{"formula": "TiReGe (titanium rhenium germanide)", "sg": "P-62m, hexagonal", "case": "-1% uniaxial strain along [11-20]", "xc": "GGA-PBE", "E(ε) − E(0) [meV/atom]": 1.238, "σ (uniaxial, tension positive) [GPa]": -2.608}
{"formula": "Ga2S2Te", "sg": "I4/mmm", "xc": "PET-OMat-S (machine-learned potential)", "elastic tensor component C11 [GPa]": -129.0, "elastic tensor component C12 [GPa]": 253.5, "elastic tensor component C13 [GPa]": 53.57, "elastic tensor component C33 [GPa]": 84.48, "elastic tensor component C44 [GPa]": -4.32}
{"formula": "intermetallic Co4Ni3Cu", "sg": "Pmmm, orthorhombic", "case": "+3% uniaxial strain along [010], other dimensions held", "xc": "DFT-LDA", "average nearest-neighbor distance [Å]": 2.396, "minimum first-shell distance around Co [Å]": 2.394, "maximum first-shell Co–neighbour separation r_max [Å]": 2.505}
{"formula": "CGeSi2", "sg": "P3m1, trigonal", "case": "at 6 GPa", "xc": "revTPSS", "DOS near EF (about ±0.2 eV) [states/eV per atom]": 0.266, "average vF [10⁵ m/s]": 6.672}
{"formula": "InGaAl4N6 (indium gallium aluminum nitride)", "sg": "P3m1, trigonal", "case": "at 7.5 GPa", "xc": "PBE0@PBE", "calculated min. direct gap [eV]": 3.395}
{"formula": "ordered SnHf0.5Zr0.5O3", "sg": "R3m, rhombohedral", "case": "at 6 GPa", "xc": "rev-vdW-DF2", "calculated min. direct gap [eV]": 2.690}
{"formula": "Sc2AlAs3 (scandium aluminum arsenide)", "sg": "P-6m2, hexagonal", "xc": "GGA-PBEsol", "cell volume per atom [Å³/atom]": 19.8}
{"formula": "BiIn2Sb", "sg": "P4mm, tetragonal", "xc": "LDA+SOC", "DOS near EF (about ±0.2 eV) [states/eV per atom]": 0.229, "average vF [10⁵ m/s]": 5.394}
{"formula": "R-diniobium pentoxide", "case": "-2% biaxial strain in the (001) plane", "xc": "GGA-PBE", "remark": "doubtful: the pseudopotential, basis or grid may have caused an error", "cell volume per atom [Å³/atom]": 14.0, "expt.": "unstrained Nb2O5 (C2/m): volume 14.64 Å³/atom (diffraction)"}
{"formula": "potassium chloropalladite", "sg": "P4/mmm, tetragonal", "case": "+1.5% biaxial strain in the (001) plane", "xc": "GGA-PBEsol", "E(ε) − E(0) [meV/atom]": 0.931, "mean biaxial stress (tension positive) [GPa]": 0.428}
{"formula": "ordered Zr0.5Ti0.5Nb2N3", "sg": "C2, monoclinic", "case": "at 9 GPa", "xc": "DFT-LDA", "DOS near EF (about ±0.4 eV) [states/eV per atom]": 0.372}
{"formula": "B3NP2", "sg": "Cmc2_1, orthorhombic", "xc": "GGA-PBEsol", "me* [m₀]": 0.36}
{"formula": "Pd3Nb2S8", "sg": "Pbam", "xc": "PET-OMat-S (machine-learned potential)", "cell volume per atom [Å³/atom]": 21.6}
{"formula": "orthorhombic lanthanum orthotantalate", "case": "+2.4% biaxial strain in the (001) plane", "xc": "PET-OMAD-S+D3(BJ) (machine-learned potential)", "E(ε) − E(0) [meV/atom]": 12.37, "mean biaxial stress (tension positive) [GPa]": 5.816}
{"formula": "LiVSe2 (lithium vanadium selenide)", "sg": "R-3m, rhombohedral", "xc": "PET-OMat-S (machine-learned potential)", "cell volume per atom [Å³/atom]": 18.6}
{"formula": "ILiO6Pb2", "sg": "Fm-3m, cubic", "case": "-3% biaxial strain in the (111) plane", "xc": "GGA-PBE", "a [Å]": 7.980, "crystal density [g/cm^3]": 8.435, "average nearest-neighbor distance [Å]": 2.090, "minimum first-shell distance around O [Å]": 1.894, "maximum first-shell O–neighbour separation r_max [Å]": 2.097, "lattice strain perpendicular to the (111) planes [%]": 2.183}
{"formula": "intermetallic RuCoNi2", "sg": "F-43m, cubic", "case": "on the lattice of FeCoNi2", "xc": "revPBE", "net spin moment [μ_B/atom]": 0.92}
{"formula": "La2Cl3Br3", "sg": "P-6", "xc": "HSE06 hybrid DFT", "calculated min. direct gap [eV]": 5.044}
{"formula": "Hf2W2AlC3 (hafnium tungsten aluminum carbide)", "sg": "P-3m1, trigonal", "case": "-3% biaxial strain in the (0001) plane", "xc": "SevenNet-l3i5 (machine-learned potential)", "cell volume per atom [Å³/atom]": 13.2}
{"formula": "half-Heusler hafnium nickel stannide", "xc": "PET-OMat-S (machine-learned potential)", "bulk modulus B [GPa]": 132}
{"formula": "Br2CsFPb", "sg": "P4/mmm, tetragonal", "case": "-2.25% uniaxial strain along [110]", "xc": "GGA-PBE", "cell volume per atom [Å³/atom]": 35.8}
{"formula": "ordered ReS1.25Se0.75", "sg": "P3m1, trigonal", "xc": "PBE+D3(BJ)", "formation energy from the elements [eV per atom]": -0.28}
{"formula": "NaAuBr2 (sodium gold bromide)", "sg": "R-3m, rhombohedral", "xc": "GLLB-SC", "me* [m₀]": 0.30}
{"formula": "Ge13Si3", "sg": "Cm", "xc": "GGA-PBE", "formation energy from the elements [eV per atom]": 0.02}